Calculated properties

Q: What does DFT-LDA give for Zr3Ag3Sn2 (P4mm)?
A: The formation energy is -0.30 eV atom⁻¹.

Measurements on Ag (Fm-3m) find a Young's modulus of 82.7 GPa (293 K, isotropic aggregate), a Poisson's ratio of 0.367 (isotropic), a longitudinal speed of sound of 3.65 km/s (polycrystal, 295 K) and a transverse speed of sound of 1640 m/s, or 1.64 km/s. Measurements on Ag (fcc, Fm-3m) find a shear modulus of 29 GPa.
Q: What does GFN1-xTB (tight binding) give for 4H-Ag (P63/mmc, #194) (initialized in the P63/mmc phase)?
A: The Hill-averaged shear modulus GH is 25.85 GPa, the modulus of elasticity (Hill average) is 72.03 GPa, the ΔE vs. FCC is 4.51 meV atom⁻¹, the νH is 0.393, the polycrystalline P-wave velocity is 3.939 km s⁻¹ and the polycrystalline shear wave velocity is 1.653 km s⁻¹.

In the lab, Ni (Fm-3m) shows a density of 8.91 g/cm³ (300 K, bulk).
Q: What does DFT (PBE) give for fcc Ni (collinear AFM, moments changing sign from one (001) plane to the next)?
A: The density ρ is 9.006 g/cm3 and the ⟨dNN⟩ is 2.481 angstrom.

Q: What does HSE06@PBE give for BaMgTe2O7 (Ama2, #40)?
A: The theoretical smallest direct gap is 3.826 eV.

Q: What does PET-OMat-S (machine-learned potential) give for hexagonal WC (P-6m2, #187) ((0001) biaxial strain, ε∥ = -3%, ε⊥ = 0)?
A: The elastic strain energy is 57.63 meV atom⁻¹ and the average in-plane normal stress (+ tensile, − compressive) is -31.23 GPa.

In experiments on MgTl (Pm-3m), the formation enthalpy is -12 kcal/mol (298 K).
Q: What does WC give for B2 MgTl (Pm-3m)?
A: The formation energy is -0.09 eV atom⁻¹.

Q: What does PET-MAD-S 1.6 (machine-learned potential) give for Zn2SeTe (P3m1, #156) (under biaxial strain of -1% in the (11-20) plane) (remark: without LO-TO splitting)?
A: The maximum zone-center phonon frequency (no LO-TO splitting) is 212 cm-1.

Q: What does DFT (PBEsol) give for Hf2Zr3N5 (C2/m, #12)?
A: The cell length a is 10.64 angstrom, the b is 3.199 angstrom, the c lattice constant is 7.845 angstrom, the density ρ is 10.02 g/cm3, the ⟨dNN⟩ is 2.242 angstrom and the β angle of the conventional unit cell is 119.6 °.